At the DFT (r2SCAN) level, ordered CaIr2Ga1.5Al0.5 in #115 shows a shear modulus of 36.2 GPa, a Young's modulus of 99.5 GPa, a Poisson ratio of 0.37, a density of 9.95 g/cm³, a hydrostatic bulk modulus of 131 GPa and a universal anisotropy index of 0.24.

According to r²SCAN+rVV10, Mg(H2SO4)2(HSO4)2 in #14 has a shear modulus of 16.6 GPa, a Young's modulus of 40.5 GPa, a Poisson ratio of 0.22, a density of 2.41 g/cm³, a hydrostatic bulk modulus of 20.3 GPa and a universal anisotropy index of 1.8.

In the lab, AuZn (Pm-3m) shows a bulk modulus of 138.4 GPa (single crystal, from measured elastic constants). According to DFT (r2SCAN), B2 AuZn in #221 has a shear modulus of 22.6 GPa, a Young's modulus of 64.2 GPa, a Poisson ratio of 0.42, a density of 14 g/cm³, a hydrostatic bulk modulus of 137 GPa and a universal anisotropy index of 9.6.

According to DFT (r2SCAN), Dy3Ni6Al2 in #229 has a shear modulus of 56.3 GPa, a Young's modulus of 144 GPa, a Poisson ratio of 0.28, a density of 8.56 g/cm³, a hydrostatic bulk modulus of 110 GPa and a universal anisotropy index of 0.37.

According to DFT (r2SCAN), Y5AlSi5 in Cmcm has a shear modulus of 64.0 GPa, a Young's modulus of 156 GPa, a Poisson ratio of 0.22, a density of 4.37 g/cm³, a hydrostatic bulk modulus of 92.0 GPa and a universal anisotropy index of 0.26.

According to r²SCAN+rVV10, C13H14O4 in P-1 has a shear modulus of 4.6 GPa, a Young's modulus of 12.6 GPa, a Poisson ratio of 0.35, a density of 1.33 g/cm³, a hydrostatic bulk modulus of 13.4 GPa and a universal anisotropy index of 3.3.

At the DFT (r2SCAN) level, ZrWRh6 in #123 shows a shear modulus of 153 GPa, a Young's modulus of 386 GPa, a Poisson ratio of 0.26, a density of 12.7 g/cm³, a hydrostatic bulk modulus of 266 GPa and a universal anisotropy index of 0.30.

According to DFT (r2SCAN), Fe2Pd5Pt5 in #12 has a shear modulus of 76.8 GPa, a Young's modulus of 206 GPa, a Poisson ratio of 0.34, a density of 15.2 g/cm³, a hydrostatic bulk modulus of 217 GPa and a universal anisotropy index of 0.82.